First-principles data

* Cd3SbBr3 (Pm-3m), -2.4% equibiaxial strain in (111): r²SCAN length of lattice vector a 5.802 Å, density 5.950 g/cm^3, nearest-neighbor distance averaged over all atoms 2.901 Å, shortest center-to-vertex distance in the Cd coordination polyhedron 2.901 Å, longest center-to-vertex distance in the Cd coordination polyhedron 2.901 Å, strain perpendicular to the (111) plane 2.591 %
* SO3 (P2_1/c), -1% strain applied along the [001] axis: r2SCAN+D3(BJ) length of lattice vector a 6.044 Å, cell length b 4.035 Å, length of lattice vector c 8.732 Å, density 2.651 g/cm^3, nearest-neighbor distance averaged over all atoms 1.458 Å, shortest center-to-vertex distance in the S coordination polyhedron 1.401 Å [experiment: SO3 (P21/c): a = 6.2, b = 4.06, c = 9.31 Å (X-ray diffraction, on the paper's own axes); unstrained SO3 (asbestos-like form, P21/c): density 2.42 g/cm³]